DFT results

VPbO2 in R-3m, -2% uniaxial strain along [11-20] | BEEF-vdW | volume: 15.1 Å³ per atom
Sn7Ge6Pb3 in #6 | HISS | volume: 30.7 Å³ per atom
InSc2Al2N5 in Imm2 | DFT-PBEsol | volume: 12.8 Å³ per atom
Al4Si in #87 | DFT-HSE06 | volume: 15.7 Å³ per atom
Fr2Rb2Ag4TeSe3 in #8 | DFT-r2SCAN | volume: 33.0 Å³ per atom
Mg2RuGa3 in #166, -3% biaxial strain in the (0001) plane | DFT-r2SCAN | volume: 15.7 Å³ per atom
InGa2AlP4 in #12 | MACE-MPA-0 (machine-learned potential) | volume: 17.9 Å³ per atom
BiTaO4 in #2 | SevenNet-0 (machine-learned potential) | volume: 14.0 Å³ per atom; vs lab value: BiTaO4 (Pnna): volume = 13.72 Å³/atom (diffraction)
In2AlGaAs2Sb2 in #6 | GAM | volume: 31.0 Å³ per atom
TiHfSSe3 in #156, at 0.5 GPa | r2SCAN+rVV10 | volume: 22.7 Å³ per atom
NbMoS3Se in #156, +1.5% uniaxial strain along [11-20] | DFT (LDA) | volume: 18.2 Å³ per atom
CsSrH2F in #123 | DFT-r2SCAN | volume: 22.4 Å³ per atom